Simulation summary

| Formula | Space group | Case | Functional | Remark | V/N [Å³/atom] | measured |
|---|---|---|---|---|---|---|
| tetragonal copper gallium chloride CuGaCl4 | I-4 | - | r2SCANh | - | 25 | CuGaCl4 (P-42c): volume 24.90 Å³/atom (288 K, diffraction) |
| monoclinic palladium chromium telluride Pd2CrTe4 | C2/m | parallel spin configuration | DFT-PBEsol | - | 22 | - |
| orthorhombic La-Y-Mn-Rh compound LaYMnRh2 | Pmmm | - | SevenNet-l3i5 (machine-learned potential) | - | 21 | - |
| monoclinic GeF4 | C2/c | - | rev-vdW-DF2 | doubtful: two programs disagree under rev-vdW-DF2 | 15 | GeF4 (I-43m): volume 16.50 Å³/atom (diffraction) |
| monoclinic CsCrAs2S7 | C2 | - | DFT-PBEsol | not the ground state | 27 | - |
| tetragonal Mg-In-Bi compound Mg2InBi5 | I4/mmm | - | DFT-HSE06 | - | 29 | - |
| orthorhombic Mg8SeTe7 | Fmm2 | (100) biaxial strain, ε = +0.75% | DFT-PBEsol | - | 33 | - |
| HfZr3P4 | P-3m1 | - | DFT-PBEsol | - | 18 | - |
| cubic strontium hafnium iron oxide Sr2HfFeO6 | Fm-3m | - | rMS-RPBEl | - | 12 | - |
| monoclinic cesium sodium zinc sulfide CsNaZnS2 | C2/c | - | MACE-MPA-0+D3(BJ) (machine-learned potential) | - | 26 | - |
| hexagonal molybdenum gallium silicide Mo2GaSi | P63/mmc | - | DFT-r2SCAN | - | 16 | - |
| orthorhombic hafnium niobium antimonide Hf2NbSb | Ama2 | - | DFT-r2SCAN | - | 20 | - |
| rhombohedral magnesium titanium hydride MgTiH6 | R-3 | - | WC | - | 8 | - |
| orthorhombic Ti2MoGe2Si4 | C222 | - | DFT-PBEsol | - | 14 | - |
| tetragonal Ni-Au-In compound NiAu3In | I4mm | pressure: 20 GPa | DFT-PBEsol | - | 15 | - |
| Sn8Ge7Si | P3m1 | +1.5% biaxial strain in the (11-20) plane | DFT-r2SCAN | - | 29 | - |
| YAg | Cmcm | - | DFT-HSE06 | - | 25 | YAg (Pm-3m): volume 23.70 Å³/atom (diffraction) |
| tetragonal Fe-Co-Al compound FeCoAl2 | I4/mmm | - | DFT-PBEsol | - | 11 | - |
| Mg2ZrTaN4 | Imma | Imma order with 46% unlike pairs | PET-OMat-S (machine-learned potential) | - | 11 | - |
| monoclinic C3Si7 | Cm | (001) biaxial strain, ε = +2.4% | MEAM (force field) | - | 15 | - |
| tetragonal Ga2GeTe4 | I-4m2 | - | DFT-r2SCAN | - | 27 | - |
| orthorhombic Mn-Ag-Pt compound MnAg6Pt2 | Immm | opposite spins on successive (001) layers | DFT-PBEsol | - | 16 | - |
| CrAl | Fd-3m | - | rMS-RPBEl | - | 14 | - |
| orthorhombic zirconium boride Zr2B3 | Cmcm | uniaxially strained by -1% along [001] | DFT-r2SCAN | - | 11 | - |
| triclinic C4H5BrIN3 | P-1 | - | r2SCAN+D3(BJ) | - | 14 | - |
| tetragonal Rh-Pd-Zn compound RhPd4Zn5 | P4/mmm | uniaxially strained by +2% along [001] | vdW-DF2 | - | 16 | - |
| tetragonal nickel phosphide Ni2P | I4/mcm | - | MACE-MPA-0 (machine-learned potential) | - | 11 | Ni2P (P-62m): volume 11.17 Å³/atom (diffraction) |
| rhombohedral Pt-Zn compound Pt5Zn3 | R-3m | - | DFT-r2SCAN | - | 15 | - |
| monoclinic Ag4Si2TeSe5 | Cm | - | DFT-HSE06 | - | 26 | - |
| monoclinic Pb3Sb2O8 | C2/m | (001) biaxial strain, ε = +3% | r2SCAN+rVV10 | - | 16 | - |
| Nb5Zn | P4/mmm | - | WC | - | 17 | - |
| Ni2AgSn2 | P3m1 | - | DFT-PBEsol | - | 17 | - |